First-principles data

| Compound | Space group | System | Functional | Result | observed |
|---|---|---|---|---|---|
| InGa3Al4N8 | P3m1 | - | LDA | ΔE$_f$ -1.09 eV/atom | - |
| ordered Ca$_2$NBr$_{0.5}$I$_{0.5}$ | R-3m | - | HSE | ΔE$_f$ -1.36 eV/atom | - |
| InGaO$_3$ | Cmc2$_1$ | +1.5% uniaxial deformation along [100] | r²SCAN+D3(BJ) | computed smallest direct gap 2.249 eV | unstrained InGaO3 (β-Ga2O3 type, C2/m): band gap = 3.3 eV (approximate) |
| ordered Ga$_{0.5}$Al$_{0.5}$N | R3m | - | PBEsol on HSE06 bands+SOC | spherically averaged electron mobility μ$_n$ (300 K) 1430 cm2/V·s; electron mobility perpendicular to the c axis at 300 K 1423 cm2/V·s; μ$_e$ along c at 300 K 1444 cm2/V·s; hole mobility μ$_h$ at 300 K (averaged over directions) 65.32 cm2/V·s; 300 K ab-plane hole mobility μ$_h$ 89.66 cm2/V·s; hole mobility parallel to c at T = 300 K 16.65 cm2/V·s | Ga0.5Al0.5N (alloy, P63mc): electron mobility = 74 cm²/(V s) (film, 4.4e+18 carriers per cm³, n-type, Si-In co-doped), electron mobility = 33.6 cm²/(V s) (film, doped, 1.4e+18 carriers per cm³, 295 K, Hall mobility, van der Pauw Hall effect); Ga0.5Al0.5N (alloy, wurtzite, P63mc): hole mobility = 2.7 cm²/(V s) (film, 2.2e+17 carriers per cm³, p-type, Mg-doped, on AlN/sapphire template) |